Computed values

[r2SCAN+rVV10] PtGa2I8 in C2/m: calculated energy band gap = 1.81 eV
[HSE06 hybrid DFT] RbBrF4 in I4/mcm: calculated energy band gap = 5.15 eV
[HSE06 hybrid DFT] UO2(OH) in Cm, monoclinic: calculated energy band gap = 3.08 eV
[HSE06 hybrid DFT] Ag2BaSiTe4 in I-42m, tetragonal: calculated energy band gap = 0.79 eV
[HSE06 hybrid DFT] NaGa2H7 in P21/c, monoclinic: calculated energy band gap = 5.95 eV
[r2SCAN meta-GGA] Ti2Mn2BeSi in C2/m, monoclinic: calculated energy band gap = 0.00 eV
[r2SCAN meta-GGA] Li2Mn(SO4)F2 in P-1: calculated energy band gap = 3.91 eV
[r2SCAN+rVV10] α-BaCu2Se2: calculated energy band gap = 1.01 eV [observed: optical gap 1.8 eV (roughly, at room temperature, by optical transmission and diffuse reflectance, on a polycrystal)]
[HSE06 hybrid DFT] BaBe(OH)4 in I41/a: calculated energy band gap = 6.58 eV
[HSE06 hybrid DFT] ZnS in I-43d: calculated energy band gap = 2.98 eV [observed: ZnS (sphalerite, F-43m): band gap 3.6 eV]
[r2SCAN meta-GGA] YScSi3 in Fmmm, orthorhombic: calculated energy band gap = 0.00 eV
[r2SCAN+U] AgCrF4 in Fdd2, orthorhombic: calculated energy band gap = 2.19 eV